Computed values

[PBE] MgCe (Pm-3m), uniaxial strain ∥ [001]: +2.4%: atomic volume = 30 Å3/atom; vs experimental value: unstrained MgCe (Pm-3m): volume 29.61 Å³/atom (diffraction)
[PBE] Lu3Cr2Ge3 (Cmcm): E_f = -0.5 eV per atom
[MACE-MPA-0 (machine-learned potential)] TiCrCN (P4/mmm) (remark: not the ground state): bulk modulus B0 = 204 GPa
[PET-OMat-S (machine-learned potential)] Ti₂ZrBa₃O₉ (Pmm2): atomic volume = 14 Å3/atom
[PBE+U] Nb₂MnPb₃O₉ (Cm): E_f = -2.3 eV per atom
[PBE+D3(BJ)] ordered W₀.₅Mo₀.₅Te₂ (P2₁/m), under +1.5% shear between [100] and [010]: mean NN distance = 2.735 Å, shortest Mo–neighbor distance in the first coordination shell = 2.701 Å, distance from molybdenum to the furthest atom in its first coordination sphere = 2.899 Å
[PBEsol] Sn₂Cu₃Fe₃ (P-6m2): D(EF) = 0.394 states/eV per atom, electron spin polarization in an energy window around EF = 1.73 %, maximum local spin moment = 2.474 μB
[HSE06] ZrSnSe4, sheet, +1.5% biaxial strain in its plane: calculated band gap = 0.5 eV
[r2SCAN] RuMoN2 (R-3m), at 4 GPa: atomic volume = 10 Å3/atom
[PBEsol] ordered PbS₀.₅Se₀.₅ (R-3m): E_f = -0.5 eV per atom
[PBE+D3(BJ)] Mo₂WTaSe₈ (Pmm2): density of states N(E) averaged over approximately EF ± 0.4 eV = 0.255 states/eV per atom
[r2SCAN] NiLaSi (I4₁md), under biaxial strain of -1.5% in the (001) plane: unit cell dimension a = 4.126 Å, c-axis length = 14.14 Å, D_calc = 6.226 g/cm³, mean NN distance = 2.607 Å, shortest Si–neighbor distance in the first coordination shell = 2.365 Å, distance from silicon to the furthest atom in its first coordination sphere = 2.380 Å; vs experimental value: unstrained NiLaSi (I41md): a = 4.178, c = 14.066 Å (powder XRD)
[TPSS] H₄CoO₂BrCl (Cm), ferromagnetic: atomic volume = 14 Å3/atom
[PBEsol] C15 ScAl2 (Fd-3m): atomic volume = 18 Å3/atom
[PBE+D3(BJ)] WMoS3Se (Cm), -0.75% biaxial strain in the (100) plane: calculated band gap = 0.8 eV
[PBEsol] B32 lithium aluminide, under biaxial strain of +1.5% in the (001) plane: atomic volume = 16 Å3/atom
[RPBE+D3] PbGeP2 (P3m1): atomic volume = 28 Å3/atom
[PBE] W2MoO9 (Cmmm), +1% biaxial strain in the (010) plane: calculated lowest direct bandgap = 0.951 eV
[LDA] ordered CdSe₀.₄Te₀.₆ (R-3m): density of states N(E) averaged over approximately EF ± 0.2 eV = 0.336 states/eV per atom
[PET-OMAD-S (machine-learned potential)] ScGe₂TaS₆ (Fm-3m): lowest optical phonon frequency at Γ (imaginary shown as negative) = -200.2 1/cm
[PBE] Ni₃CoSi₈ (R-3m): calculated band gap = 0.0 eV
[PBEsol] Al₂GaInO₆ (Cm), under biaxial strain of -1% in the (010) plane (remark: without LO-TO splitting): ω_max(Γ) = 800 1/cm
[r2SCAN+D3(BJ)] AgLiGeS₃ (P2₁): hole conductivity effective mass (directional harmonic mean) = 1.627 m0
[PBEsol] TiZr₂GeO₈ (Cm), under biaxial strain of -3.6% in the (010) plane: atomic volume = 12 Å3/atom
[PET-MAD-S 1.6+D3(BJ) (machine-learned potential)] t-tellurium (remark: without LO-TO splitting): ω_max(Γ) = 136 1/cm; vs experimental value: highest zone-centre phonon 141.1 cm⁻¹ (hexagonal (trigonal) tellurium, Raman)
[PBE] Sn₂CuAg₅ (Pmm2), under biaxial strain of -3% in the (001) plane: density of states N(E) averaged over approximately EF ± 0.2 eV = 0.270 states/eV per atom
[TASK] Li₂H₂SbCl (Pm): calculated band gap = 0.8 eV
[r2SCAN] LaScO3 (P3m1), on the lattice of LaLuO3: mean NN distance = 2.207 Å, average Sc-site bond length (4 nearest neighbors) = 2.131 Å
[PBEsol] δ-MoN (P63mc), +1.5% uniaxial strain along [0001]: average strain perpendicular to the loading direction = -0.450 %
[PBE] SnHgK₂I₆ (P4/mmm): E_f = -0.9 eV per atom
[PET-OMat-S+D3(BJ) (machine-learned potential)] BiSbS₃ (R3m), in the BiSbSe₃ lattice (remark: without LO-TO splitting): ω_max(Γ) = 246 1/cm
[rev-vdW-DF2] ordered W₀.₂₅Mo₀.₇₅Te₂ (Pmm2): D_calc = 8.054 g/cm³, mean NN distance = 2.739 Å, unit cell dimension a = 3.549 Å, lattice parameter b = 14.10 Å, c-axis length = 6.149 Å, average Te-site bond length (3 nearest neighbors) = 2.740 Å